DFT results

DFT-LDA predicts that Y₃Cu₅ in Cmcm has a modulus of rigidity of 25 GPa and an E-modulus of 69 GPa.
r2SCAN meta-GGA predicts that ScTiAl₄ in F4̄3m has a mean atomic volume of 17 A^3/atom.
Measurements on InN (P63mc) find a volume of 15.39 Å³/atom (diffraction). r2SCAN+rVV10 gives InN in R3m a mean atomic volume of 15 A^3/atom.
r2SCAN meta-GGA predicts that the (211) surface of Nd2Mn2O7 in Fd-3m (remark: 4f levels left out) has an ionization energy of 4.7 eV.
r2SCAN meta-GGA predicts that Ca2NiSi3 in C2221 has a modulus of rigidity of 51 GPa and an E-modulus of 126 GPa.
r2SCAN meta-GGA gives the (11-1) surface of RbAgHfTe2S in P21/m a surface formation energy of 0.3 J/m^2.
r2SCAN+rVV10 predicts that GaAlTe2 in Cmc21 has a magnetization M of 0.0 Bohr magnetons per atom.
r2SCAN+rVV10 predicts that CsSn₂CN₃H₆Br₆ in R3 has a ρ_calc of 3.57 g cm⁻³ and an atomisation energy per atom of 3.50 eV per atom.
r2SCAN+U gives the (100) facet of BeMnHfO₄ in Pnma a surface formation energy of 0.7 J/m^2.
r2SCAN meta-GGA predicts that MgHfZr4N6 in C2/m has a magnetization M of 0.0 Bohr magnetons per atom.
r2SCAN meta-GGA gives Rb2KInSb2 in Ibam a magnetization M of 0.0 Bohr magnetons per atom.
an optimally tuned hybrid (PBE-based, with a spin-orbit correction) gives CsCuWTe₄ in I4̄ a min. direct gap minus E_g (optimally tuned hybrid DFT) of 0.36 eV.
Experiment gives SrTiO3 (I4/mcm) a band gap of 3.2 eV (single crystal, 4.2 K, spectroscopic ellipsometry) and a band gap of 3.26 eV (perovskite, single crystal, 3 K, optical absorption). Experiment gives SrTiO3 (phase not stated) a density of 5110 kg/m³ (single crystal, cubic m3m). HSE06 hybrid DFT predicts that tetragonal STO has a calculated minimum vertical gap between the valence and conduction bands of 3.40 eV, a calculated fundamental gap including spin–orbit effects of 3.39 eV, a ρ_calc of 5.16 g cm⁻³ and an energy relative to the most stable decomposition products of -35 meV atom⁻¹.
r2SCAN+rVV10 gives the (11-20) surface of Sr6BeTh6F30 in R-3 a surface formation energy of 0.8 J/m^2.
r2SCAN+rVV10 predicts that the (001) facet of uranyl metaborate in C2/c has a surface formation energy of 0.2 J/m^2.
r2SCAN meta-GGA predicts that In₂GaAlO₆ in Pna2₁ has a mean atomic volume of 12 A^3/atom.